First-principles data

Compound & Space group & Method & Result & measured \\
\hline
U$_5$N$_4$Te$_3$ & P4/mmm & DFT (PBE) & volume 20 Å³/atom & - \\
triclinic CuWO4 & P-1 & r2SCAN meta-GGA & largest atomic moment 0.68 μB; magnetisation 0.00 T; lead of parallel spins over the best other order -15 meV per magnetic atom & ordered moment 0.67 μB (triclinic cuproscheelite, for Cu) \\
NaLiBeCl4 & Ama2 & DFT (PBE) & density 1.90 g/cm³; energy above competing phases 23 meV/atom; cohesive energy 3.42 eV/atom & - \\
ReTcTe$_4$ & P-1 & r2SCAN+rVV10 & energy of formation -0.2 eV/atom & - \\